Simulation summary

According to r²SCAN, TaNaN2 (R-3m, rhombohedral) (+4.5% biaxial strain in the (0001) plane) has a V/N of 12.8 Å^3/atom.
At the SevenNet-0 (machine-learned potential) level, alpha-Ta2C (P-3m1) shows a V/N of 14.0 Å^3/atom. In experiments on it, the volume is 13.77 Å³/atom (293 K, diffraction).
At the PBEsol level, Al2CuRh (P4/mmm, tetragonal) (-2% biaxial strain in the (001) plane) shows a V/N of 13.0 Å^3/atom.
According to PBEsol, rock-salt InP (Fm-3m) has a V/N of 20.3 Å^3/atom. As measured, InP (F-43m) has a volume of 25.27 Å³/atom (diffraction).